Calculated properties

We ran r²SCAN on Ce3GeO8 [I-42m] and found that its formation energy is -3.19 eV per atom.
We ran HSE on potassium trifluoroberyllate (KBeF3) [Cmc21] and found that its theoretical least direct gap is 9.30 eV.
We ran r²SCAN on LaCoBeSi2 [I-4m2] and found that its density is 5.41 g/cm³, its cohesive energy is 4.89 eV/atom and its states at Fermi level is 0.374 per eV per atom.
We ran r2SCAN+rVV10 on Cs2PdP2 [Cmcm] and found that its density is 4.62 g/cm³, its cohesive energy is 3.04 eV/atom and its states at Fermi level is 0.132 per eV per atom.
When calcium carbide (CaC2) [Immm] is calculated with r2SCAN+rVV10, the volume is 10.4 Å³ per atom. Experiment gives CaC2 (P-1) a volume of 16.32 Å³/atom (diffraction).
When Pd5Ga3 [Cmmm] is calculated with GGA-PBE, the density is 10.23 g/cm³, the energy above competing phases is 23 meV/atom, the cohesive energy is 3.92 eV/atom and the states at Fermi level is 0.37 per eV per atom.
When MgIn2S4 [Fd-3m] is calculated with r2SCAN+rVV10, the lowest optical vibration at Γ is 55 cm⁻¹ and the highest vibration at Γ, with the longitudinal shift is 383 cm⁻¹.
When Li4ZnWN4 [Pmmn] (temperature: 300) is calculated with r²SCAN, the lattice thermal conductivity in its best direction at 300 K by the Boltzmann equation in r2SCAN is 11.59 W/(m K), the mean lattice thermal conductivity with one isotope of each element at 300 K by the Boltzmann equation in r2SCAN is 10.10 W/(m K), the share of the heat-carrying phonons' scattering that is by four-phonon collisions at 300 K by the Boltzmann equation in r2SCAN is 4 %, the free path beyond which half of the heat is carried at 300 K by the Boltzmann equation in r2SCAN is 64.8 nm, the lattice thermal conductivity along a at 300 K by the Boltzmann equation in r2SCAN is 11.59 W/(m K) and the lattice thermal conductivity along b at 300 K by the Boltzmann equation in r2SCAN is 10.80 W/(m K).
When Pd5TlP [P4/mmm] is calculated with r²SCAN, the density is 11.48 g/cm³, the energy above competing phases is -39 meV/atom, the cohesive energy is 4.16 eV/atom and the states at Fermi level is 0.15 per eV per atom.
When MgAgAs-type DyPdSb (temperature: 300) is calculated with r²SCAN, the lattice thermal conductivity in its best direction at 300 K by the Boltzmann equation in r2SCAN is 6.89 W/(m K), the mean lattice thermal conductivity with one isotope of each element at 300 K by the Boltzmann equation in r2SCAN is 7.06 W/(m K), the share of the heat-carrying phonons' scattering that is by four-phonon collisions at 300 K by the Boltzmann equation in r2SCAN is 8 % and the free path beyond which half of the heat is carried at 300 K by the Boltzmann equation in r2SCAN is 28.9 nm.
We ran r²SCAN on tungsten trioxide (WO3) [Cmcm] and found that its volume is 12.9 Å³ per atom. As measured, WO3 (P21/c) has a volume of 13.22 Å³/atom (diffraction).
We ran r2SCAN+rVV10 on cesium chromium trichloride (CsCrCl3) [Pm-3m] and found that its largest atomic moment is 3.55 μB, its magnetisation is 0.37 T, its size of the spin polarisation at Fermi level is 100 % and its lead of parallel spins over the best other order is 33.6 meV per magnetic atom. Experiment gives CsCrCl3 (phase not stated) an ordered moment of 3.2 μB (for Cr, neutron diffraction).
When LaNi4In [Cmmm] is calculated with r²SCAN, the volume is 15.8 Å³ per atom.
We ran r²SCAN on YbNiN [P42/mmc] (remark: the magnetic order is undecided) and found that its largest atomic moment is 0.13 μB, its magnetisation is 0.00 T, its size of the spin polarisation at Fermi level is 29 % and its lead of parallel spins over the best other order is 0.0 meV per magnetic atom.
When NaBe2F5 [C2] is calculated with r2SCAN+rVV10 (remark: without LO-TO splitting), the highest zone-center phonon is 989 cm⁻¹.
When ilmenite-type NaMgCl3 is calculated with GGA-PBEsol, the static dielectric constant is 6.3.
We ran r2SCAN+rVV10 on ScCrC2 [P63/mmc] and found that its formation energy is -0.41 eV per atom.
When Pb2SeBr2 [Pnma] is calculated with r2SCAN+rVV10, the density is 7.14 g/cm³, the energy above competing phases is 1 meV/atom and the cohesive energy is 3.27 eV/atom.
When BaPb3Cl8 [I4/mmm] is calculated with HSE, the theoretical band gap is 4.29 eV.
We ran G0W0 with spin-orbit coupling on NaAg3Sc4S8 [P-3m1] and found that its theoretical band gap is 2.29 eV.
We ran a calculation of effective masses (r2SCAN on HSE06's structure, without spin-orbit coupling) on SiSeS [Cmmm] and found that its electron mass in the lightest direction is 1.30 mₑ, its electron mass in the heaviest direction is 4.43 mₑ, its density-of-states mass of the electrons is 3.16 mₑ, its electrons' distance to the next band at their edge is 0.80 eV, its electrons' least distance to the next band, among the states near their edge is 0.40 eV and its mean hole mass is 1.84 mₑ.
When RbZnVO4 [P31c] is calculated with GW (G₀W₀@r2SCAN), the theoretical band gap is 6.36 eV.
We ran r2SCAN, at 300 K with vibrations on K4OBr2 [I4/mmm] and found that its volume at 300 K with vibrations by r2SCAN is 32.36 Å³ per atom. Experiment gives it a volume of 31.25 Å³/atom (diffraction).
When Ga8Zr2N9 [P3m1] is calculated with r²SCAN, the density is 6.23 g/cm³, the cohesive energy is 4.89 eV/atom and the states at Fermi level is 0.069 per eV per atom.
We ran r2SCAN+U on Li2MnF4 [I4/mmm] and found that its theoretical band gap is 4.49 eV.
We ran r²SCAN on ZrNbRh6 [P63/mmc] and found that its theoretical band gap is 0.00 eV.
We ran r2SCAN+rVV10 on K2BaAs4S10 [P1] and found that its volume is 27.8 Å³ per atom.
When BaGa2Te4 [Cccm] (temperature: 300, grain: 50) is calculated with Boltzmann equation in PET-MAD, on a structure that the potential relaxed and DFT didn't, the mean lattice thermal conductivity at 300 K by the Boltzmann equation in a learned potential is 1.56 W/(m K), the lattice thermal conductivity in its best direction at 300 K by the Boltzmann equation in a learned potential is 2.28 W/(m K), the lattice thermal conductivity in its worst direction at 300 K by the Boltzmann equation in a learned potential is 1.12 W/(m K), the ratio of the best direction's lattice thermal conductivity to the worst's at 300 K by the Boltzmann equation in a learned potential is 2.04, the mean lattice thermal conductivity with one isotope of each element at 300 K by the Boltzmann equation in a learned potential is 1.58 W/(m K) and the mean width of the phonons, as a share of their frequency, at 300 K by the Boltzmann equation in a learned potential is 1.5 %.
When Na2GeSe2 [P21/m] is calculated with r²SCAN, the magnetic moment is 0.00 μB per atom.
When Sr2AsBr [R-3m] is calculated with r²SCAN, the theoretical Kane energy of the transition across the least direct gap is 2.29 eV and the theoretical height of the onset of absorption above the band gap is 0.11 eV.
We ran GGA-PBEsol on LiMgCdIn [F-43m] (wavelength: 250, thickness: 10) and found that its yellowness b* is 12, its chroma C* is 13, its share of sunlight that a flat surface absorbs is 16 %, its transmittance of daylight through a film 10 nm thick is 31 %, its width of the hyperbolic range of photon energy is 0.00 eV and its contrast of the reflectance between polarisations at 250 nm is 0 points.
When K2Ga2As2O7 [R-3m] is calculated with r²SCAN, the volume is 17.6 Å³ per atom.